Computed values

At the DFT (PBEsol) level, Cd3BeS3Se (P4/mmm, no. 123) shows an average volume per atom of 19 Å^3/atom.
According to DFT (LDA), antiperovskite Co3CuN (remark: doubtful) has an average volume per atom of 10 Å^3/atom.
According to r²SCAN+rVV10, SbBSe (R-3m, no. 166) (+3% isotropic strain within the (0001) plane) has an out-of-plane strain normal to (0001) of -1.294 %.
At the DFT (PBEsol) level, AgSn2InTe4 (P2/m, no. 10) (+3% (100) biaxial strain, out-of-plane dimension fixed) shows a density of electronic states g(E) within roughly 0.2 eV on either side of the Fermi level of 0.400 states/eV per atom, a strain-induced change in total energy of 16.70 meV/atom and a mean in-plane stress (negative in compression) of 3.115 GPa.
At the DFT (r2SCAN) level, Ta2TiBi (Cmcm, no. 63) shows an average volume per atom of 20 Å^3/atom.
At the rSCAN level, Co (Pm-3n) shows a density of electronic states g(E) within roughly 0.2 eV on either side of the Fermi level of 1.105 states/eV per atom, a spin polarization around the Fermi energy of -76.81 % and a maximum local spin moment of 1.917 μB. Experiment gives Co (P63/mmc) an ordered moment of 1.71 μB (powder, for Co).
At the MACE-MPA-0 (machine-learned potential) level, Hf3Ir2PdZnIn2 (Amm2, no. 38) shows a bulk modulus B of 126 GPa.
At the DFT (PBEsol) level, SmAsSe (P4/nmm, no. 129) (-3.6% isotropic strain within the (001) plane) shows an a-axis lattice constant of 3.818 Å, a unit-cell edge length c of 8.885 Å, a ρ of 7.803 g/cc, a mean nearest-neighbour (NN) spacing of 2.784 Å, a shortest Sm nearest-neighbour distance of 2.826 Å and a longest center-to-vertex distance in the Sm coordination polyhedron of 3.122 Å.